Computed values

VSn2 (space group Fddd) was studied in PBEsol, where its atomic volume equals 19.6 Å³ per atom. Experiment gives it a volume of 20.24 Å³/atom (diffraction). Within r²SCAN+rVV10, Zn3TeSe2 (space group P3m1) is found to have an atomic volume of 24.3 Å³ per atom. ordered Ba0.25Sr0.75Al2 (space group P4mm) was studied in r2SCAN, where its atomic volume equals 27.1 Å³ per atom. Within PBE, CsLiIr4B4 (space group P4/mmm) is found to have an atomic volume of 16.1 Å³ per atom.